Computed values

| crystal | symmetry | case | functional | remark | result | observed |
|---|---|---|---|---|---|---|
| intermetallic CaBi | P6_3/mmc | +1.6% biaxial strain parallel to (0001) | r2SCAN meta-GGA | doubtful | energy relative to the unstrained structure 4.708 meV per atom | - |
| IrPtSi2 (iridium platinum silicide) | Pmc2_1 | - | vdW-DF-cx | - | cell volume per atom 14.8 A^3/atom | - |
| Ba2AlGa3Se8 (barium aluminum gallium selenide) | Pm | - | DFT (PBEsol) | - | bulk modulus B_0 30 GPa | - |
| ZnBiInS4 (zinc bismuth indium sulfide) | Imma | - | DFT (PBEsol) | doubtful | relative permittivity ε_r (electronic contribution, averaged over directions) 9.328; κ_l,avg (300 K) 2.604 W/mK; average lattice thermal conductivity of the isotopically pure crystal at room temperature 2.608 W/mK; directionally averaged long-wavelength refractive index 3.054 | - |
| chalcostibite copper antimony disulphide | - | - | TASK | - | theoretical E_g (direct) 1.308 eV | smallest direct gap = 1.6 eV (300 K, optical absorption) |
| CsK2BiF6 (cesium potassium bismuth fluoride) | R3 | with the lattice vectors of CsRb2BiF6 | DFT (PBEsol) | - | min. optical phonon freq. at Γ (imag. as negative) 48.65 cm^-1 | - |
| AuGaTe2 | I-42d | +1.2% uniaxial strain along [110] | DFT (PBEsol) | - | min. optical phonon freq. at Γ (imag. as negative) 23.30 cm^-1 | - |
| intermetallic Nb6IrPt | Pm-3 | - | HSE06 hybrid DFT | doubtful: it includes the strain energy of another functional's geometry | heat of formation -0.55 eV per atom | - |
| MgCd2Zn2S5 (magnesium cadmium zinc sulfide) | R3m | - | DFT-LDA | - | theoretical E_g (direct) 1.564 eV | - |
| NbSi2 (niobium disilicide) | Cmcm | - | HSE06 hybrid DFT | - | density of states N(E) averaged over approximately E_F ± 0.2 eV 0.307 states/eV per atom | - |
| PtCoO2 (platinum cobalt oxide) | R-3m | - | DFT (PBEsol) | - | min. optical phonon freq. at Γ (imag. as negative) 161.8 cm^-1 | - |
| 4H-zinc monosulfide | P6_3mc | at 2.5 gigapascals | HSE12s | - | theoretical electronic band gap 3.75 eV | ZnS (4H, P63mc) at ambient pressure: band gap = 3.85 eV |
| Sn4SiGe5 | Imm2 | -1% biaxial strain parallel to (010) | DFT (PBEsol) | - | min. optical phonon freq. at Γ (imag. as negative) 34.20 cm^-1 | - |
| CuCdI3 (copper cadmium iodide) | C2/m | - | r2SCAN+D3(BJ) | - | heat of formation -0.68 eV per atom | - |
| La2Rh4NiPdB2 | I4/mmm | - | r2SCAN meta-GGA | - | a-axis lattice constant 6.034 Å; c 8.400 Å; volumetric mass density 9.514 g/cm³; average nearest-neighbor distance 2.274 Å; min. Ni–1NN distance 2.003 Å; distance from nickel to the furthest atom in its first coordination sphere 2.003 Å | - |
| Ga3Tl3S3Te2Se | P31m | - | rVV10 | - | elastic constant C33 31.46 GPa; elastic constant C44 10.66 GPa; isotropic Poisson ratio (VRH) 0.313 | - |
| intermetallic Ir4Cu3 | R3 | - | DFT (PBEsol) | without LO-TO splitting | maximum zone-center phonon frequency (no LO-TO splitting) 225 cm^-1 | - |
| Co3Mn3Zr3SiGe2 | Imm2 | - | MACE-MPA-0 (machine-learned potential) | - | Voigt–Reuss–Hill shear modulus 62.10 GPa; VRH Young's modulus 163.9 GPa; frequency of the highest optical mode at Γ in the computed cell 309.6 cm^-1; mixing energy relative to ZrMnCoGe and ZrMnCoSi in the F-43m structure 2.647 meV per atom; isotropic Poisson ratio (VRH) 0.319; aggregate compressional wave velocity V_P 5.491 km/s | - |
| Bi2OTe2 | C2/m | - | DD-r2SCANH | - | theoretical electronic band gap 0.70 eV | - |
| SO3 (sulfur(VI) oxide) | P2_1/c | - | r2SCAN+rVV10 | - | cell volume per atom 12.7 A^3/atom | volume = 13.78 Å³/atom (diffraction) |
| intermetallic BaRhZn2 | R-3m | - | DFT (PBEsol) | - | theoretical electronic band gap 0.00 eV | - |
| intermetallic TiTaIr2 | Pm | with the lattice vectors of ZrTaIr2 | DFT-LDA | - | density of states N(E) averaged over approximately E_F ± 0.2 eV 0.748 states/eV per atom; avg. Fermi velocity v_F 3.198 10⁵ m/s | - |
| Ta2HfSnSe8 (tantalum hafnium tin selenide) | C2/m | - | HSE06+D3(BJ) | - | cell volume per atom 23.0 A^3/atom | - |
| intermetallic CaMnSn | P4/nmm | - | optPBE-vdW | - | cell volume per atom 24.6 A^3/atom | volume = 25.16 Å³/atom (diffraction) |
| K2CuGaF6 | C2/m | - | PBEsol+D3(BJ) | - | static relative permittivity 4.4 | - |
| Sc2C (discandium carbide) | P6_3mc | - | DFT (PBEsol) | - | heat of formation -0.49 eV per atom | - |
| 2H-ScCuO2 | P63/mmc | - | r2SCAN0 | - | theoretical electronic band gap 4.71 eV | ScCuO2 (phase not stated): optical gap = 3.3 eV |
| Zr3CuAl3Si2 | P-62m | - | DFT (PBEsol) | - | Voigt–Reuss–Hill shear modulus 80.36 GPa; VRH Young's modulus 201.5 GPa; elastic constant C11 224.0 GPa; elastic constant C12 97.46 GPa; elastic constant C13 91.59 GPa; elastic constant C33 217.0 GPa | - |
| CaAgZnSi2 (calcium silver zinc silicide) | I-4m2 | - | DFT-LDA | - | theoretical electronic band gap 0.00 eV | - |
| Ga4B2As3Sb3 | P3m1 | - | DFT (PBEsol) | - | min. optical phonon freq. at Γ (imag. as negative) 31.54 cm^-1 | - |
| intermetallic Zr6Ti4ZnAg | I4/mmm | - | PET-MAD-S 1.6 (machine-learned potential) | without LO-TO splitting | maximum zone-center phonon frequency (no LO-TO splitting) 208 cm^-1 | - |
| RuRh2Ag | P4/mmm | - | DFT (PBEsol) | - | elastic constant C13 164.4 GPa; elastic constant C33 316.5 GPa; elastic constant C44 121.5 GPa; directionally averaged bare plasma frequency 6.753 eV; unscreened plasma energy in the basal plane 7.263 eV; c-axis unscreened plasma energy 5.595 eV | - |